{"compound": "MgSnCl₆", "space_group": "R3̄", "method": "G0W0+BSE", "E_b (lowest direct exciton) [eV]": 1.156, "optical gap (lowest bright exciton) [eV]": 3.864, "index of refraction at 589 nm (excitons included)": 1.895}
{"compound": "Ti₂TaMo₃", "space_group": "P3m1", "method": "TASK", "mean density of states in a window of roughly ±0.2 eV centred on E_F [states/eV per atom]": 0.948}
{"compound": "HfSnS₃Se", "space_group": "Pm", "method": "evGW@r²SCAN", "theoretical smallest direct gap [eV]": 2.091}
{"compound": "Ge5Si3", "space_group": "Pm", "method": "PBEsol0", "theoretical band-gap energy [eV]": 1.42}
{"compound": "CsNa₂P", "space_group": "R3m", "method": "MACE-MPA-0 (machine-learned potential)", "ΔH_f [eV/atom]": -0.27}
{"compound": "Sr₂Ni₃P₄", "space_group": "P4̄m2", "method": "r2SCAN", "ρ_calc [g/cc]": 5.267, "mean nearest-neighbour distance [angstrom]": 2.457, "a-axis lattice constant [angstrom]": 4.022, "lattice parameter c [angstrom]": 9.263, "average distance from the Sr site to its 15 nearest neighbors [angstrom]": 3.104}
{"compound": "Nb₅MoSn₂", "space_group": "P4̄m2", "method": "PET-OMAD-S (machine-learned potential)", "VRH shear modulus G [GPa]": 61.69, "Young's modulus (Voigt–Reuss–Hill average) [GPa]": 164.5, "C11 [GPa]": 267.7, "C12 [GPa]": 115.9, "C13 [GPa]": 106.8, "C33 [GPa]": 283.1}
{"compound": "ZrHgS₂", "space_group": "R3̄m", "method": "r2SCAN", "volume per atom [Å3/atom]": 26.0}
{"compound": "Te₃SeO₈", "space_group": "Pm", "expt.": "Te3SeO8 (P-1): volume = 14.64 Å³/atom (diffraction)", "method": "HSE06+D3(BJ)", "volume per atom [Å3/atom]": 14.7}
{"compound": "AlS", "space_group": "P6₃/mmc", "system": "at 3 GPa", "method": "HSE06+D3", "remark": "without LO-TO splitting", "highest Γ-point phonon frequency [cm^-1]": 528}
{"compound": "Sr₈RuIr₃", "space_group": "Pm3̄m", "system": "+1% uniaxial strain along [111]", "method": "LDA", "mean density of states in a window of roughly ±0.4 eV centred on E_F [states/eV per atom]": 0.674, "strain-induced change in total energy [meV per atom]": 0.111, "uniaxial stress (+ tensile, − compressive) [GPa]": 0.136}
{"compound": "Tl₂Ga₂S₃Te", "space_group": "P3m1", "system": "at 2 GPa", "method": "HISS", "theoretical band-gap energy [eV]": 0.95}
{"compound": "Ge₃Si₆C", "space_group": "R3m", "method": "rev-vdW-DF2", "mean density of states in a window of roughly ±0.2 eV centred on E_F [states/eV per atom]": 0.075}
{"compound": "HfZrTiS₂Se₄", "space_group": "Cm", "method": "r²SCAN+rVV10", "remark": "doubtful: it includes the strain energy of another functional's geometry", "ΔH_f [eV/atom]": -1.57}
{"compound": "ScGa₂AlN₄", "space_group": "Pmm2", "method": "TPSS", "remark": "doubtful: it includes the strain energy of another functional's geometry", "ΔH_f [eV/atom]": -0.98}
{"compound": "rhombohedral KNbO₃", "system": "+2% biaxial strain in the (0001) plane, other dimensions held", "expt.": "unstrained KNbO3 (Amm2): electronic permittivity = 4.69, refractive index = 2.3; unstrained KNbO3 (orthorhombic, Amm2): size of the birefringence = 0.1789 (single crystal, at 532 nm)", "method": "LDA", "mean electronic dielectric constant ε_∞": 5.040, "direction-averaged n(0)": 2.245, "refractive index difference n_e − n_o": -0.153}